fluorite-type nickel disilicide was studied in DFT (PBEsol) (remark: without LO-TO splitting), where its highest optical phonon frequency at Γ equals 330 1/cm. Within SevenNet-0 (machine-learned potential), rhombohedral CdRuP₂ in #160 (remark: doubtful: it relaxed to a cell whose proportions differ from the given one's by over 8%; without LO-TO splitting) is found to have a highest optical phonon frequency at Γ of 403 1/cm. tetragonal hafnia was studied in r2SCAN meta-GGA (remark: without LO-TO splitting), where its highest optical phonon frequency at Γ equals 676 1/cm. Experimentally, HfO2 (P21/c) has a highest zone-centre phonon of 773 cm⁻¹ (Raman scattering). Within PBE+D3(BJ), 2H-tin(IV) sulfide in #164 (remark: without LO-TO splitting) is found to have a highest optical phonon frequency at Γ of 331 1/cm. Experimentally, it has a highest zone-centre phonon of 339 cm⁻¹ (single crystal, room-temperature far-infrared reflectivity). wurtzite cadmium selenide in #186 (+1% uniaxial strain along [0001]) was studied in bond-order (force field) (remark: without LO-TO splitting), where its highest optical phonon frequency at Γ equals 227 1/cm. Within DFT-LDA, tetragonal Hf₂ZrTiO₈ in #115 (+2.4% biaxial strain in the (001) plane) (remark: without LO-TO splitting) is found to have a highest optical phonon frequency at Γ of 671 1/cm. tetragonal KLuAlTaO₆ in #99 was studied in MACE-MPA-0 (machine-learned potential) (remark: without LO-TO splitting), where its highest optical phonon frequency at Γ equals 792 1/cm. Cd3ZnSeTe3 in R3m was studied in PET-OMat-S (machine-learned potential) (remark: without LO-TO splitting), where its highest optical phonon frequency at Γ equals 180 1/cm. MgSiAs2 in R-3m (+3% biaxial strain in the (0001) plane, other dimensions held) was studied in DFT (PBEsol) (remark: without LO-TO splitting), where its highest optical phonon frequency at Γ equals 257 1/cm. cubic ScIn₃N₄ in #221 (+2.4% uniaxial strain along [111]) was studied in DFT-LDA (remark: without LO-TO splitting), where its highest optical phonon frequency at Γ equals 492 1/cm. rock-salt zirconium monocarbide was studied in DFT (PBE) (remark: without LO-TO splitting), where its highest optical phonon frequency at Γ equals 417 1/cm. In experiments on it, the zone-centre TO phonon is 13 THz (zone-centre optical mode, TO and LO not distinguished). monoclinic GeNb₃C₃Sn in #6 was studied in PET-MAD-S 1.6 (machine-learned potential) (remark: without LO-TO splitting), where its highest optical phonon frequency at Γ equals 734 1/cm. Within MACE-MPA-0 (machine-learned potential), rhombohedral Ni₅CuSe₆ in #148 (remark: without LO-TO splitting) is found to have a highest optical phonon frequency at Γ of 183 1/cm. Within PET-OMat-S (machine-learned potential), tetragonal GePbCSn in #115 (remark: without LO-TO splitting) is found to have a highest optical phonon frequency at Γ of 448 1/cm. orthorhombic CdZn₃Se₃Te in #25 was studied in PET-OMAD-S+D3(BJ) (machine-learned potential) (remark: without LO-TO splitting), where its highest optical phonon frequency at Γ equals 227 1/cm. orthorhombic GaAlPSb in #25 was studied in DFT (PBEsol) (remark: without LO-TO splitting), where its highest optical phonon frequency at Γ equals 396 1/cm. Within r2SCAN meta-GGA, Mg3SbBi in P3m1 (+1.6% biaxial strain in the (0001) plane) (remark: without LO-TO splitting) is found to have a highest optical phonon frequency at Γ of 241 1/cm. Within SevenNet-l3i5 (machine-learned potential), Ga2AlBN4 in Pm (remark: without LO-TO splitting) is found to have a highest optical phonon frequency at Γ of 882 1/cm. Within PET-OMAD-S (machine-learned potential), trigonal magnesium antimonide in #164 (remark: without LO-TO splitting) is found to have a highest optical phonon frequency at Γ of 243 1/cm. rhombohedral GaAlN₂ in #160 was studied in DFT (PBE) (remark: without LO-TO splitting), where its highest optical phonon frequency at Γ equals 691 1/cm. CuAlTi2O6 in R3 (-2.25% biaxial strain in the (0001) plane) was studied in DFT (PBEsol) (remark: without LO-TO splitting), where its highest optical phonon frequency at Γ equals 737 1/cm. YInN2 in P4/nmm was studied in r2SCAN meta-GGA (remark: without LO-TO splitting), where its highest optical phonon frequency at Γ equals 618 1/cm. orthorhombic PAsO₄ in #62 was studied in PBE+D3(BJ) (remark: without LO-TO splitting), where its highest optical phonon frequency at Γ equals 1218 1/cm. hexagonal gallium(III) nitride was studied in GFN1-xTB (tight binding) (remark: without LO-TO splitting), where its highest optical phonon frequency at Γ equals 462 1/cm. Experiment gives GaN (P63mc) a highest zone-centre phonon of 692 cm⁻¹ (300 K, inelastic x-ray scattering).